First-principles data

compound & symmetry & case & functional & remark & result & observed \\
\hline
GaAlNAs & P3m1 & neutral Al vacancy (next to 1 N), 32-atom cell & SCAN & - & density of states N(E) averaged over approximately E_F ± 0.4 eV 0.121 states/eV per atom & - \\
YSc4N5 & I4/m & (110) surface, 15.3 Å film & LAK & - & E_vac − E_VBM 4.2 eV & - \\
AlN & - & two-dimensional crystal & GGA-PBEsol & - & average in-plane Young's modulus Y_2D 112.5 N/m & - \\
trigonal ordered WSe₀.₅Te₁.₅ & P3m1 & I incorporated on the Te sublattice (I_Te) (site 3 of 3), 1 out of 12 & GGA-PBE & doubtful: it includes the strain energy of another functional's geometry & energy of substitution 1.2 eV & - \\
gamma-CuBr & - & - & LDA & - & volume per atom 21 Å^3/atom & volume 23.09 Å³/atom (diffraction) \\
monoclinic Co₃NiCu₂ (100) & C2/m & 6.2 Å slab & LDA & - & net magnetic moment μ 0.9 μB per atom & - \\
TiCrC2 & R-3m & (11-20) surface, 7.3 Å film & optB86b-vdW & doubtful: it includes the strain energy of another functional's geometry & E_surf 3.2 J m-2 & - \\
Sr3SnHfTiO9 & Amm2 & - & GGA-PBEsol & - & hole effective mass (harmonic mean over directions) 1.253 m_e & - \\